First-principles data

## ilmenite CdSnO₃
DFT (PBEsol) results
E_f: -1.50 eV/atom

## strontium zirconium lead oxide (Sr₄ZrPb₃O₁₂) [#2], biaxially strained by -1.6% in the (010) plane
DFT (PBEsol) results
remark: without LO-TO splitting
ω_max(Γ): 686 cm-1

## NbAu2Ag [P4/mmm]
mBEEF results
V/N: 17.0 Å³ per atom

## HfNbFe [Imma]
DFT (PBEsol) results
B0: 183 GPa

## silver mercury indium sulfide (AgHg₂InS₄) [#121], +2% uniaxial strain parallel to [001]
DFT (PBEsol) results
remark: without LO-TO splitting
ω_max(Γ): 297 cm-1

## CsRb4AgO2Te [P4/mmm]
GAM results
stiffness matrix element C44: 1.93 GPa
maximum phonon frequency at Γ (simulation cell): 450.3 cm-1
ΔH_mix relative to Cs₅AgO₂Te (P4/mmm) and Rb₅AgO₂Te (P4/mmm): 2.446 meV/atom
polycrystalline Poisson's ratio ν (Hill average): 0.364
aggregate compressional wave velocity VP: 2.626 km s⁻¹
transverse sound velocity vt of the polycrystalline aggregate: 1.215 km s⁻¹

## Ir-Zn-Al compound Ir₅ZnAl₄ [#123]
BEEF-vdW results
V/N: 13.8 Å³ per atom

## AgHg2AlSe2S2 [Cm]
DFT (r2SCAN) results
remark: doubtful
orientationally averaged effective hole mass (harmonic average): 0.291 m₀

## Cd₃HgSeTe₃ [#160]
DFT (r2SCAN) results
calculated energy band gap: 0.44 eV

## yttrium indium nitride (Y₂InN) [#166]
DFT (PBEsol) results
ρ(300 K): 34.4 μΩ cm

## BaYIn2 [P4/mmm]
hybrid DFT (HSE06) results
B0: 38 GPa

## indium oxide (In₂O₃) [#194], under 4 GPa
hybrid DFT (HSE06) results
length of lattice vector a: 3.485 angstrom
length of lattice vector c: 12.40 angstrom
density: 7.067 g/cm³
average nearest-neighbor distance: 2.106 angstrom
minimum distance from In to its nearest neighbors: 2.012 angstrom
maximum distance from In to its first-shell neighbors: 2.231 angstrom
observed: In2O3 (phase not stated) at ambient pressure: density 7.179 g/cm³ (cubic)

## niningerite (MgS)
DFT (r2SCAN) results
V/N: 17.5 Å³ per atom
observed: volume 17.61 Å³/atom (diffraction)

## GaAl6P7 [R3m]
PET-OMat-S (machine-learned potential) results
B0: 81 GPa

## Na2LaTlI6 [R3]
PET-OMAD-S (machine-learned potential) results
E_f: -1.27 eV/atom

## CaMnSe₂O₈ [#12]
r2SCAN+rVV10 results
net magnetization: 0.42 μB per atom